Computed values

Crystal & Space group & Case & measured & Functional & Cell volume per atom [Å^3/atom] \\
\hline
tetragonal barium indium telluride BaIn2Te4 & No. 97 & - & - & hybrid DFT (HSE06) & 38.3 \\
hexagonal Zr-Cd-Cu compound ZrCdCu & No. 187 & - & - & DFT (r2SCAN) & 17.9 \\
tetragonal ditungsten boride & No. 140 & under uniaxial strain of +1.5% in the [100] direction & unstrained W2B (I4/mcm): volume = 12.26 Å³/atom (diffraction) & r²SCAN+SOC & 12.3 \\
tetragonal V-Pd-Au compound VPd2Au & No. 123 & - & - & MS1 & 14.8 \\
hexagonal magnesium platinum palladium germanide Mg4PtPdGe2 & No. 187 & - & - & DFT (PBEsol) & 17.6 \\
tetragonal ZnSiBi2 & No. 122 & - & - & DFT (PBEsol) & 30.2 \\
NiAl2 & I4/mcm & - & - & hybrid DFT (HSE06) & 13.8 \\
HgSe & P42/mnm & - & HgSe (F-43m): volume = 28.15 Å³/atom (diffraction) & DFT (r2SCAN) & 31.3 \\
hexagonal HfSeTe & No. 186 & - & - & optB88-vdW & 29.1 \\
tetragonal Y-Ti-Hf-Ir compound YTiHfIr2 & No. 119 & - & - & MS-B86bl & 20.3 \\
tetragonal tin disulfide & No. 137 & - & - & r²SCAN+D3(BJ) & 25.8 \\
Ti2NbSi2 & P4/mbm & -1.5% uniaxial strain along [110] & - & r²SCAN+SOC & 15.2 \\
tetragonal K4IClBr2 & No. 82 & - & - & PET-OMat-S (machine-learned potential) & 52.3 \\
tetragonal cadmium gallate & No. 111 & -1.2% isotropic strain within the (001) plane & - & DFT (r2SCAN) & 13.9 \\
ScAlN2 & R-3m & - & - & DFT (PBEsol) & 9.8 \\
Ge2Sn3 & R3m & +1.5% biaxial strain in the (0001) plane & - & DFT (r2SCAN) & 30.8 \\